{"formula": "black dioptase (CuSiO3)", "sg": "R-3", "xc": "r2SCAN+U", "calculated minimum vertical gap between the valence and conduction bands [eV]": 2.61, "observed": "band gap = 3.52 eV (dehydrated dioptase, powder, 300 K, UV-VIS reflectance)"}
{"formula": "SnNb (210) surface", "sg": "No. 198", "xc": "r2SCAN meta-GGA", "remark": "perhaps lowered by a distortion", "surface energy σ [J/m2]": 1.48}
{"formula": "Ba2CuSe3", "sg": "P21/c", "case": "no spin", "xc": "r2SCAN meta-GGA", "formation energy [eV per atom]": -1.60}
{"formula": "In2CdGeO6", "sg": "No. 2", "xc": "the learned potential PET-MAD, at its own relaxed structure and not DFT's", "MLIP-relaxed volume [Å³/atom]": 12.89, "formation energy from a machine learning potential at its own optimized geometries [eV per atom]": -1.685, "energy relative to competing phases from a machine-learning potential at its own optimized geometries [meV/atom]": 68}
{"formula": "Zn", "sg": "No. 139", "xc": "r2SCAN+rVV10", "calculated VBM–CBM gap [eV]": 0.00, "observed": "Zn (P63/mmc): band gap = 0 eV (a metal, no gap)"}
{"formula": "RuFe (10-11) surface", "sg": "No. 194", "xc": "r2SCAN meta-GGA", "surface energy σ [J/m2]": 2.65}
{"formula": "Au5Ge3F", "sg": "No. 189", "xc": "r2SCAN meta-GGA", "formation energy [eV per atom]": -0.11}
{"formula": "HgSb2", "sg": "No. 98", "xc": "r2SCAN+D4", "formation energy [eV per atom]": 0.07}
{"formula": "Cu3Na2O4", "sg": "No. 62", "xc": "r2SCANh", "calculated density [g/cm3]": 4.81, "energy relative to competing phases [meV/atom]": 21}
{"formula": "Al2GeSb2", "sg": "No. 113", "xc": "r2SCAN+rVV10", "volume per atom [Å³/atom]": 27.9}
{"formula": "InRu2Sb5", "sg": "No. 9", "xc": "r2SCAN+rVV10", "volume per atom [Å³/atom]": 23.1}
{"formula": "ScMoCrMn3", "sg": "P63mc", "xc": "r2SCAN meta-GGA", "site magnetic moment (max.) [μ_B]": 3.11, "magnetic polarization J [T]": 0.00, "magnitude of the spin polarization at the Fermi level [%]": 0.00}
{"formula": "Ba2OTe", "sg": "No. 129", "xc": "r2SCAN meta-GGA", "magnetic moment [Bohr magnetons per atom]": 0.00}
{"formula": "VHfFeMgO6", "sg": "No. 146", "xc": "r2SCAN+U", "calculated density [g/cm3]": 6.26}
{"formula": "AlZn6AgIr2", "sg": "No. 166", "xc": "r2SCAN+rVV10", "calculated density [g/cm3]": 10.91, "energy relative to competing phases [meV/atom]": 122, "cohesion energy [eV per atom]": 3.45, "density of states at the Fermi energy [per eV per atom]": 0.26}
{"formula": "Bi2SbSe5", "sg": "C2/m", "xc": "r2SCAN+rVV10", "volume per atom [Å³/atom]": 28.8}
{"formula": "LiPt2H6", "sg": "Fm-3m", "xc": "r2SCAN meta-GGA", "calculated density [g/cm3]": 8.18, "energy relative to competing phases [meV/atom]": -3, "cohesion energy [eV per atom]": 3.21, "density of states at the Fermi energy [per eV per atom]": 0.11}
{"formula": "Mg2La2Te5", "sg": "No. 137", "xc": "r2SCAN meta-GGA", "formation energy [eV per atom]": -1.49}
{"formula": "BaMg2In2N4", "sg": "P42/n", "xc": "r2SCAN meta-GGA", "calculated density [g/cm3]": 5.65, "energy relative to competing phases [meV/atom]": 27, "cohesion energy [eV per atom]": 3.85}
{"formula": "Lu3InC", "sg": "Pm-3m", "xc": "DFT (PBEsol)", "shear modulus of elasticity [GPa]": 79.1, "Young's modulus (Y) [GPa]": 185}
{"formula": "NbMn2Si", "sg": "No. 225", "xc": "r2SCAN meta-GGA", "volume per atom [Å³/atom]": 12.4}
{"formula": "Ti2Li2Te3", "sg": "No. 194", "xc": "r2SCAN meta-GGA", "formation energy [eV per atom]": -0.87}
{"formula": "AgMoO(PO4)", "sg": "C2/c", "xc": "r2SCAN+U", "formation energy [eV per atom]": -1.93}
{"formula": "ordered FeSn0.5Ge0.5", "sg": "No. 166", "xc": "r2SCAN meta-GGA", "formation energy [eV per atom]": 0.25}
{"formula": "Mn2Li2GeO5", "sg": "No. 44", "xc": "r2SCAN meta-GGA", "shear modulus of elasticity [GPa]": 35, "Young's modulus (Y) [GPa]": 91}
{"formula": "Fe3Sc2Si3", "sg": "No. 63", "xc": "r2SCAN meta-GGA", "calculated density [g/cm3]": 4.83, "energy relative to competing phases [meV/atom]": 134, "cohesion energy [eV per atom]": 4.95, "density of states at the Fermi energy [per eV per atom]": 0.40}
{"formula": "IrSc2SrO6", "sg": "No. 14", "xc": "r2SCAN meta-GGA", "calculated minimum vertical gap between the valence and conduction bands [eV]": 0.39}
{"formula": "Sc2GeSe4", "sg": "No. 227", "xc": "G0W0 with the Wannier-Mott model (from r2SCAN)", "remark": "with the binding by the Wannier-Mott model", "calculated optical bandgap at the G0W0/BSE level [eV]": 1.36, "G0W0-BSE energy of the first direct exciton [eV]": 1.40}
{"formula": "rock-salt SnP", "sg": "Fm-3m", "xc": "r2SCAN+rVV10", "calculated density [g/cm3]": 5.87, "energy relative to competing phases [meV/atom]": 23, "cohesion energy [eV per atom]": 3.55, "density of states at the Fermi energy [per eV per atom]": 0.30, "observed": "density = 5.86 g/cm³ (NaCl type, high-pressure phase quenched to ambient, powder X-ray diffraction)"}
{"formula": "In2Si", "sg": "C2/m", "xc": "r2SCAN meta-GGA", "volume per atom [Å³/atom]": 25.0}
{"formula": "TiCaSrO4", "sg": "No. 129", "xc": "HSE06 hybrid DFT", "calculated minimum vertical gap between the valence and conduction bands [eV]": 3.75}
{"formula": "TmFeRh2", "sg": "Fm-3m", "case": "(110) surface", "xc": "r2SCAN meta-GGA", "E_vac − E_F [eV]": 3.89}